Computed values

When AlTe (aluminum monotelluride) in P6$_3$/mmc is calculated with r²SCAN+rVV10, the net moment is 0.00 μB/atom.

When ordered Sr$_{0.2}$Ca$_{0.8}$O in C2/m is calculated with r²SCAN+rVV10, the volume is 14.3 Å³/atom.

We ran r²SCAN on TaVMo2B4 in Amm2 and found that its elongation of the equilibrium shape is 1.06, its flatness of the equilibrium shape is 1.01, its share of the equilibrium shape on its main form of face is 51 %, its mean surface energy of the equilibrium shape is 3.165 J/m², its formation energy of a 5 nm particle is -0.453 eV per atom and its sphericity of the equilibrium shape is 0.94.

When the point defect C$_{\mathrm{i}}$ in Zr$_2$Pd$_9$Hg in P4/mmm is calculated with r²SCAN, the binding energy of one added C atom is -1.74 eV, the volume that one added C atom takes up is 7.7 Å³ and the change of the cell's net moment with one C atom added is 0.00 μB.

We ran HSE06 with spin-orbit coupling where it matters, over all directions on scheelite-type lead tungstate and found that its mean electron mass is 1.15 m_e.

When NaInS2 in R-3m is calculated with an optimally tuned hybrid with spin-orbit coupling, the computed band gap is 3.24 eV. Measurements on it find a band gap of 2.3 eV.

When (NO2)8Pt(AsF6)7F6 in P-1 is calculated with r²SCAN+rVV10, the computed band gap is 0.32 eV.

We ran a search for surface states (r²SCAN) on Ba2In2O5 in Ima2 (remark: may differ on a face or cut of like energy) and found that its computed reach of empty surface states into the gap is 0.09 eV, its computed reach of filled surface states into the gap is 0.00 eV and its computed part of the gap that surface states fill is 0.09 eV.

We ran the study of a defect (r²SCAN, against HSE06's band edges) on the point defect N$_{\mathrm{i}}$ in Sr$_6$Si$_2$O in P2$_1$/c and found that its defect's formation energy in mid-gap, under the growth that favours it is -0.74 eV and its interstitial's formation energy in mid-gap, from its element is -2.87 eV.

When L21 Co$_2$FeSi is calculated with r²SCAN, the energy of formation is -0.42 eV/atom. In experiments on Co2FeSi (Fm-3m), the formation enthalpy is -154 kJ/mol (powder, 298 K, high-temperature direct synthesis calorimetry).

We ran G0W0 with spin-orbit coupling on Ag$_2$CdSiTe$_2$Se$_2$ in C2 and found that its computed band gap is 1.59 eV.

When cubic perovskite barium zirconate is calculated with r²SCAN, the electronic permittivity by r2SCAN is 4.48. In experiments on it, the electronic permittivity is 4.

We ran a hydrogen-like model (on r²SCAN's band mass) on interstitial Ag in diamond-cubic Ge in Fd-3m (remark: a hydrogen-like estimate) and found that its defect's donor level, below the conduction-band bottom is 0.01 eV and its defect's deepest level, from the nearer band edge is 0.01 eV.

We ran r²SCAN on a (001)-oriented Mg$_4$As$_2$S surface in I$\bar{4}$2d and found that its surface energy is 0.56 J/m2.

When a (041)-oriented BaAg$_3$F$_6$ surface in Cmmm is calculated with r²SCAN (remark: perhaps lowered by a distortion), the surface energy is 0.31 J/m2.

We ran r²SCAN+rVV10, harmonic on ScInTe3 in P3m1 and found that its lowest optical phonon at Γ (negative if imaginary) by r2SCAN is 25 cm⁻¹, its highest phonon at Γ without the LO shift by r2SCAN is 241 cm⁻¹, its lowest phonon among the waves that double the cell (negative if imaginary) by r2SCAN is 16 cm⁻¹, its top of the phonon spectrum by r2SCAN is 248 cm⁻¹, its mean phonon frequency by r2SCAN is 120 cm⁻¹ and its ratio of the lowest phonon gap's upper edge to its lower (1 if there is no gap) by r2SCAN is 1.17.

We ran r²SCAN+rVV10 on berlinite (aluminum phosphate) in P3$_1$21 and found that its density is 2.69 g/cm³, its energy above competing phases is -66 meV/atom and its cohesive energy is 6.00 eV/atom. Experiment gives it a density of 2.618 g/cm³ (berlinite, calculated from X-ray cell).

When the (10-1) surface of KCdGe in P21/c is calculated with r²SCAN, the surface energy is 0.36 J/m2.

When a (10$\bar{1}$0)-oriented Ca$_2$Mg(CO$_3$)$_3$ surface in P31c is calculated with band alignment in G0W0 (on r²SCAN's bands), the ionisation energy by G0W0 at the most stable face is 8.22 eV and the electron affinity by G0W0 at the most stable face is -0.33 eV.

We ran r²SCAN on Hf$_3$Se$_4$ in P6$_3$/m and found that its energy of formation is -1.38 eV/atom.

We ran r²SCAN on a (010)-oriented MnAl$_2$Ge surface in Cmcm and found that its adsorption energy of F by r2SCAN is -1.758 eV.

We ran r²SCAN+rVV10 on ZrMnAs in Pnma and found that its shear modulus is 75 GPa and its Young's modulus is 186 GPa.

We ran the study of a defect in DD-RSH-CAM (with r²SCAN+rVV10's lattice and size correction) on the point defect Sc$_{\mathrm{i}}$ in BiIn$_2$GaS$_6$ in P2$_1$/m and found that its defect's deepest level by DD-RSH-CAM, from the nearer band edge is 0.98 eV.

When AgHg$_2$BS$_4$ in I$\bar{4}$ is calculated with r²SCAN+rVV10, the density is 6.55 g/cm³, the energy above competing phases is 43 meV/atom and the cohesive energy is 3.17 eV/atom.

We ran r²SCAN on Mn6YGe6 in P6/mmm and found that its bulk modulus is 133 GPa.

We ran r²SCANh on CaMg$_{15}$Ge$_8$Si$_8$N$_{32}$ in P1 and found that its energy of formation is -1.00 eV/atom.

When a (211)-oriented CsCl-type VFe surface is calculated with r²SCAN, the work function is 4.04 eV.

When tellurite (tellurium dioxide) is calculated with HSE06+D3, the computed band gap is 3.34 eV. As measured, TeO2 (Pbca) has an optical gap of 3.7 eV (optical absorption).

When NbSe$_2$ (niobium diselenide) in Pmmn is calculated with r²SCAN+rVV10, the volume is 22.1 Å³/atom. In the lab, NbSe2 (P-6m2) shows a volume of 21.56 Å³/atom (diffraction).

When a (21$\bar{3}$0)-oriented ThCd$_3$ surface in P6$_3$/mmc is calculated with r²SCAN, the work function is 4.03 eV.

We ran RPBE on a (10$\bar{1}$0)-oriented Mo$_2$Ga$_2$C surface in P6$_3$/mmc (slab: large) and found that its adsorption energy of C by RPBE is 2.67 eV, its adsorption energy of O by RPBE is -0.64 eV and its adsorption energy of C less that of O by RPBE is 3.30 eV.

When a (111)-oriented Cu3Au-type Ni$_3$Sn surface is calculated with RPA, on RPBE's structures, the adsorption energy of CO in the RPA is -1.46 eV.